Simulation summary

WMoSi<sub>4</sub> (tungsten molybdenum silicide) (C2/m), (100) face, film 7.8 angstroms in thickness by DFT (PBE) (remark: doubtful: it includes the strain energy of another functional's geometry) => surface energy 2.38 J/m²
K4ZnP2 (R-3m), Si substituting for P, 1 in 8 by DFT (PBE) => largest spin moment on one atom 0.567 μB
MgCdTe2 (P4/mmm) by DFT (LDA) => density of states within about 0.4 eV of the Fermi level 0.215 states/eV per atom
gupeiite (Fe<sub>3</sub>Si) by DFT (PBEsol) => net magnetic moment 1.27 μB per atom [experimental value: saturation moment per atom = 1.2 μB (saturation magnetization)]
HfZr<sub>2</sub>CN<sub>2</sub> (Imm2), (010) face, film 9.2 angstroms in thickness by PET-OMAD-S (machine-learned potential) => surface energy 1.55 J/m²
PtAu (P-6m2) by PET-OMAD-S (machine-learned potential) => volume 16.0 Å³ per atom
ZrTiSi<sub>2</sub> (zirconium titanium silicide) (Pmn2<sub>1</sub>), (100) face, film 3.7 angstroms in thickness by DFT (PBE) (remark: doubtful: it includes the strain energy of another functional's geometry) => surface energy 1.88 J/m²
AlGaAs<sub>2</sub> (aluminum gallium arsenide) (P3m1), (11-20) face, film 16.0 angstroms in thickness by PBE+D3(BJ) (remark: doubtful: it includes the strain energy of another functional's geometry) => surface energy 0.85 J/m²
CaCu2O3 (Pmmn) by DFT (r2SCAN) => density of states within about 0.4 eV of the Fermi level 0.291 states/eV per atom
Sc<sub>2</sub>O<sub>3</sub> (scandium oxide) (R-3c) by PET-OMat-S+D3(BJ) (machine-learned potential) => volume 11.7 Å³ per atom [experimental value: Sc2O3 (Ia-3): volume = 11.92 Å³/atom (diffraction)]
alpha-MoCl<sub>3</sub>, Se<sub>Cl</sub> defect (site 1 of 2), 1 out of 24 by DFT (LDA) => calculated gap between filled and empty levels 0.204 eV
Cd<sub>3</sub>SiO<sub>5</sub> (P4/nmm), V<sub>Cd</sub><sup>0</sup> defect (5-fold site), simulation box of 36 atoms by DFT (PBE) => net spin moment of the cell 1.926 μB, largest spin moment on one atom 0.501 μB
CdIn (Cmmm), (010) surface, 11.8 Å film by DFT (PBE) (remark: doubtful) => density of states at the Fermi level 0.491 states/eV per atom
Ta2NbTe6 (Cm), (010) surface, 5.4 Å film by DFT (PBE) => work function 5.10 eV
ScGaO3 (C2/m) by SevenNet-l3i5 (machine-learned potential) => lowest optical phonon at the zone centre (negative if imaginary) 90.94 cm⁻¹
HfZrN<sub>2</sub> (hafnium zirconium nitride) (Pmma), W<sub>Hf</sub> defect, 25% W-doped by DFT (r2SCAN) => density of states within about 0.4 eV of the Fermi level 0.325 states/eV per atom
W<sub>3</sub>MoGeSi<sub>7</sub> (Pm), Al<sub>Si</sub> defect (site 6 of 7), 7.14% Al-doped by DFT (r2SCAN) => lattice constant a 4.564 Å, lattice constant b 4.562 Å, lattice constant c 7.904 Å, mean distance from the doped site to its 10 nearest neighbours 2.652 Å, change in volume per atom 0.648 %
GeO2, (001) film, about 7 Å thick, with Si for the outermost Ge by DFT (PBE) => ionization potential 7.56 eV
TaWSSe<sub>3</sub> (P3m1), V<sub>Ta</sub><sup>0</sup> defect, 24-atom cell, chemical potentials of the pure elements by PET-OMAD-S (machine-learned potential) (remark: doubtful: it includes the strain energy of another functional's geometry) => formation energy 4.70 eV
VMo<sub>3</sub>Te<sub>2</sub>S<sub>6</sub> (Pm) by r²SCAN+D3(BJ) => volume 19.9 Å³ per atom
CoCrS<sub>2</sub>Br<sub>2</sub>, V<sub>Co</sub><sup>0</sup> defect in a sheet, simulation box of 36 atoms by DFT (PBEsol) (remark: doubtful) => work function 5.54 eV
WAs<sub>2</sub> (tungsten arsenide) (C2/m), (100) face, film 8.0 angstroms in thickness by DFT (PBE) => mean distance to the nearest neighbour 2.580 Å, distance between the film's outermost nuclei 6.415 Å, shortest distance between two atoms 2.529 Å
1T-PtSe2 (P-3m1), sheet, 2 layers by rVV10 => calculated band gap 0.31 eV [experimental value: PtSe2 (1T monolayer, P-3m1): band gap = 2.0 eV (monolayer, film, 77 K, scanning tunnelling spectroscopy)]
FeRh intermetallic, (110) slab, approx. thickness 11 Å, In instead of the outermost Fe by DFT (PBE) (remark: doubtful) => density of states within about 0.2 eV of the Fermi level 0.708 states/eV per atom